crystal & symmetry & system & observed & functional & result \\
\hline
ordered Sn0.25Ge0.75Te & No. 160 & - & Sn0.25Ge0.75Te (alloy, R3m): shear modulus = 16.5 GPa (resonant ultrasound spectroscopy at room temperature), Young's modulus = 42.9 GPa (resonant ultrasound spectroscopy at room temperature) & r²SCAN+rVV10 & shear modulus 24 GPa; Young's modulus 59 GPa \\
Sr3Ga3N5 & No. 2 & - & - & G0W0@r²SCAN & calculated excess of the least direct gap over the band gap by G0W0, before the exciton 0.00 eV \\
Lu5In3 & P63/mcm & (11-22) surface & - & DFT (r2SCAN) & surface energy 1.13 J/m2 \\
Sr2Ag & No. 12 & - & - & phonons alone in r²SCAN, at 300 K & mean free path of electrons at 300 K in r2SCAN, with any correction for spin-orbit coupling 10.1 nm; phonon-limited resistivity at 300 K 25.58 μΩ cm \\